Calculated properties

1. TiOBr in Pmmn, on the r2SCAN+U+rVV10 structure: HLE17 computed energy band gap 0.8 eV; vs experimental value: band gap = 1.65 eV
2. SnCd2O4 in Pbam, orthorhombic: optB86b-vdW mean atomic volume 13 Å^3/atom; vs experimental value: volume = 12.51 Å³/atom (diffraction)
3. rock-salt PbTe in Fm-3m, cubic: r2SCAN+D3 high-frequency relative permittivity 23.4; vs experimental value: electronic permittivity = 32.8 (NaCl type, 300 K)
4. cubic SiB6: BEEF-vdW formation energy 0.5 eV atom⁻¹; vs experimental value: SiB6 (phase not stated): formation enthalpy = -117 kJ/mol
5. β-PbO2: HSE06, corrected for spin-orbit coupling computed direct band gap 0.45 eV
6. CdCl2-type CoCl2 in R-3m, on the r2SCAN+U+rVV10 structure: mBJ computed energy band gap 4.1 eV; vs experimental value: optical gap = 3.35 eV (single crystal, charge-transfer absorption edge)
7. K2SiO3 in P2_1/c, monoclinic: MS2 formation energy -2.4 eV atom⁻¹; vs experimental value: K2SiO3 (phase not stated): formation enthalpy = -365.9 kcal/mol (298 K)
8. type-I clathrate Au3Ba4Ge20: r2SCAN formation energy -0.4 eV atom⁻¹
9. Heusler Co2MnSi in Fm-3m: PBEsol mean atomic volume 11 Å^3/atom; vs experimental value: volume = 11.09 Å³/atom (diffraction)
10. Bi3FeMo2O12 in C2/c: HSE06+D3 (remark: D3 may have made this false; in its own antiferromagnetic order) magnetic moment per atom 0.0 Bohr magnetons per atom
11. BiCsGeS4 in P2_1/c, monoclinic: MS2 computed energy band gap 2.2 eV; vs experimental value: BiCsGeS4 (monoclinic): band gap = 2.28 eV
12. CaB4O7 in P2_1/c, monoclinic: PBEsol mean atomic volume 10 Å^3/atom